Computed values

epsilon-indium(II) selenide in P-6m2, two-dimensional structure, 2 ML; HSE06@PBE; ionization potential: 5.99 eV
Sb2SeTe2, sheet; HSE; calculated widest gap near the Fermi level: 1.293 eV; calculated gap between filled and empty levels: 1.293 eV
(10-10) wurtzite zinc monoselenide surface, t$_{film}$ = 3.4 Å; DFT-LDA; electron affinity: 3.51 eV [expt.: ZnSe (cubic, F-43m): electron affinity = 4.09 eV]
CoCu$_{2}$ intermetallic in P-3m1; MACE-MPA-0 (machine-learned potential); energy of formation: 0.10 eV per atom
CuTaS$_{3}$ (copper tantalum sulfide) in Pnma, (001) face, t$_{film}$ = 11.7 Å; HSE; electron affinity: 4.96 eV
(0001) hexagonal trisodium antimonide surface in P6$_{3}$/mmc, t$_{film}$ = 9.5 Å; r²SCAN; mean distance to the nearest neighbour: 3.082 Å; distance between the film's outermost nuclei: 7.644 Å; shortest distance between two atoms: 3.074 Å
orthorhombic lithium magnesium nitride, neutral N monovacancy, supercell size: 24 atoms; GGA-PBEsol (remark: doubtful: the moment doesn't fit the electron count, so bands are partly filled on this k-mesh); calculated widest gap near the Fermi level: 1.134 eV; calculated gap between filled and empty levels: 0.000 eV [expt.: undoped LiMgN (alloy, Fm-3m): band gap = 3.2 eV (photoacoustic spectroscopy)]
Mo2SSe2Te in P3m1, Sb substituting for Te, under +1.6% of biaxial strain in the (0001) plane, 1 in 4; DFT-LDA; substitution energy: 1.00 eV
3R-copper indium oxide; r²SCAN; calculated widest gap near the Fermi level: 0.668 eV; calculated gap between filled and empty levels: 0.668 eV
W2MoSi6 in C2/m, (100) surface, 11.7 Å film; GGA-PBEsol; density of states within about 0.2 eV of the Fermi level: 0.438 states/eV per atom
Mo$_{4}$S$_{5}$Te$_{3}$ in P3m1, Ta dopant on a Mo site (site 4 of 4), sublattice concentration 1/16; r²SCAN (remark: doubtful: it includes the strain energy of another functional's geometry); substitution energy: 0.03 eV
(11-20) Mg$_{2}$SSe surface in R3m, t$_{film}$ = 6.2 Å; GGA-PBE; mean distance to the nearest neighbour: 2.451 Å; distance between the film's outermost nuclei: 4.542 Å; shortest distance between two atoms: 2.375 Å
SnC$_{7}$ (tin carbide) in P-43m, Al dopant on a Sn site, sublattice concentration 1/4; GGA-PBE; substitution energy: -4.05 eV
SnBi in I-4m2, (100) surface, 9.3 Å film; DFT-LDA; work function: 4.46 eV
In$_{2}$GaSb$_{3}$ (indium gallium antimonide) in P3m1; PET-OMAD-S (machine-learned potential); elastic constant C44: 19.98 GPa
SnGe$_{6}$Si in P3m1, neutral Ge-on-Sn antisite, supercell size: 32 atoms; GGA-PBE; density of states within about 0.4 eV of the Fermi level: 0.069 states/eV per atom
NbTaO$_{4}$ (niobium tantalum oxide) in Cm, two-dimensional structure, 1-layer slab; DFT-LDA; cleavage energy: 0.33 J/m²
HfZrMo$_{4}$ intermetallic in F-43m; WC; density of states within about 0.4 eV of the Fermi level: 0.603 states/eV per atom
(100) tetragonal rutile tin(IV) oxide surface, t$_{film}$ = 9.7 Å; r²SCAN; calculated smallest direct gap: 2.251 eV [expt.: bulk SnO2 (rutile, P42/mnm): band gap = 3.8 eV (powder, UV-vis-NIR diffuse reflectance)]
SnGe$_{3}$S$_{2}$Se$_{6}$, two-dimensional structure; r²SCAN (remark: doubtful); ionization potential: 5.94 eV
NaCu$_{4}$Sb$_{2}$ (sodium copper antimonide) in R-3m, (11-20) face, t$_{film}$ = 4.3 Å; GGA-PBE; work function: 4.18 eV
Zn$_{5}$SeTe$_{4}$ in R3m, Ag dopant on a Zn site (site 1 of 5), sublattice concentration 1/20; GGA-PBEsol; lattice constant a: 4.226 Å; lattice constant c: 52.10 Å; mean distance from the doped site to its 4 nearest neighbours: 2.686 Å; change in volume per atom: 0.270 %
SnSSe in P3m1, two-dimensional structure, 3 ML; r²SCAN+D3(BJ) (remark: doubtful); ionization potential: 6.24 eV
iron thiophosphate in C2/m; DFT-LDA; largest spin moment on one atom: 3.054 μB [expt.: ordered moment = 4.52 μB (monoclinic layered, single crystal, for Fe, 2 K, single-crystal neutron diffraction)]
Li3BN2 in P42/mnm, Ge substituting for B, 1 in 4; r²SCAN; net spin moment of the cell: 1 μB; largest spin moment on one atom: 0.238 μB
YSc3AlN5 in Cm, neutral Y-on-Sc antisite (site 1 of 3), 30-atom cell; GGA-PBEsol; calculated gap between filled and empty levels: 0.107 eV
KYS2 in R-3m, (11-20) surface, 8.1 Å film; HSE; calculated band gap: 3.54 eV [expt.: KYS2 (R-3m): band gap = 4.01 eV (doped, band edge in photoluminescence excitation)]
Mo$_{3}$VS$_{6}$Te$_{2}$ in P3m1, Br dopant on a S site (site 6 of 6), sublattice concentration 1/18; PBE+D3(BJ); lattice constant a: 3.241 Å; lattice constant c: 24.82 Å; mean distance from the doped site to its 3 nearest neighbours: 2.634 Å; change in volume per atom: 0.744 %
GeSi$_{2}$O$_{6}$ in C2; GGA-PBE; calculated band gap: 4.42 eV
hafnium zirconate in P-4m2, neutral O monovacancy (next to 2 Hf), 24-atom supercell, elemental reference states; SevenNet-0 (machine-learned potential); defect formation energy: 6.48 eV
galena (PbS) in Fm-3m, neutral S-on-Pb antisite, 32-atom cell; HSEsol (remark: doubtful); calculated widest gap near the Fermi level: 0.353 eV [expt.: undoped PbS (Fm-3m): band gap = 0.41 eV (powder, diffuse reflectance)]
Rb$_{2}$GeS$_{3}$ in C2/m, Br dopant on a S site (site 1 of 3), 5.56% Br doping; GGA-PBEsol; lattice constant a: 13.52 Å; lattice constant b: 6.825 Å; lattice constant c: 9.773 Å; mean distance from the doped site to its nearest neighbour: 2.819 Å; change in volume per atom: 1.486 %